Compound; Symmetry; Case; Functional; Remark; Volume [A^3/atom]; experiment
Heusler NbRu2Al; -; uniaxial strain ∥ [111]: +1.5%; r2SCAN; -; 14.7; unstrained NbRu2Al (Fm-3m): volume = 14.43 Å³/atom (diffraction)
ZrTe; P4/nmm; under biaxial strain of -2.4% in the (001) plane; rVV10; -; 25.9; unstrained ZrTe (P-6m2): volume = 23.63 Å³/atom (diffraction)
LaMg2Ag4; I4/mmm; -; r2SCAN; -; 20.8; -
MgCN2; R-3m; under biaxial strain of +2% in the (11-20) plane; optB86b-vdW; -; 11.2; -
TaNbPt2Pd8; C2/m; -; r²SCAN-L; -; 15.6; -
KLi6BiO6; R-3m; -; PBEsol; -; 10.7; volume = 10.65 Å³/atom (293 K, diffraction)
Ba2AuIn3; Cm; at 2 GPa; r²SCAN+SOC; -; 29.5; -
Zr3SnO; Pm-3m; -; PET-OMat-S (machine-learned potential); -; 18.3; -
TaO2F; Imma; -; PET-OMAD-S (machine-learned potential); -; 15.2; -
MgZn4Te5; I-4m2; -; r²SCAN+D4; -; 29.2; -
fluorite CaF2; -; -; WC; -; 13.3; volume = 13.50 Å³/atom (100 K, diffraction)
LuCoIrGe2; I-4m2; -; r2SCAN; -; 16.2; -
ZrGeO4; Cmmm; under biaxial strain of -0.75% in the (001) plane; PBEsol; -; 11.0; unstrained ZrGeO4 (I41/a): volume = 10.41 Å³/atom (diffraction)
ScRhZn4; F-43m; -; PET-OMAD-S (machine-learned potential); -; 14.1; -
Ag4CaP2; R-3m; -; TM; -; 18.1; -
TeS2; R-3m; under biaxial strain of -3% in the (0001) plane; r²SCAN+D3(BJ); -; 23.9; -
Pt3Ni2Ag; P4/mmm; -; LDA; doubtful; 13.5; -
Al4P3As; I-42m; -; LDA; -; 20.6; -
Cd3HgS2Se2; R3m; under biaxial strain of +3% in the (10-10) plane; HSE06; -; 28.1; -
Pd2CuZn; P-1; -; r2SCAN; -; 13.8; -
SrCaZnGa; Amm2; -; LDA; -; 25.5; -
Sc2GaS; C2/m; -; PBEsol; -; 18.5; -
LaSeF; P63mc; -; r2SCAN; -; 24.8; -
AsPO2F6; P-1; external pressure of 8 GPa; HSE06+D3(BJ); -; 10.5; -
In4C2SSe; I-4; -; HSE12s; -; 21.2; -
K3NaAg2Te3; Amm2; -; r²SCAN+D4; -; 29.6; -
Sb3Ga2PAs4; Imm2; -; r2SCAN; -; 27.2; -
TiSiC2; R3m; uniaxial strain ∥ [0001]: -1%; SOGGA; -; 11.5; -
Hg4CdS5; I-4m2; -; r2SCAN; -; 26.0; -
CsLiCdS2; P3m1; -; PBEsol; -; 25.3; -
In2Al2N3Sb; Pmm2; -; r2SCAN; -; 18.1; -
Al4NP2As; Pmm2; -; LDA; -; 17.5; -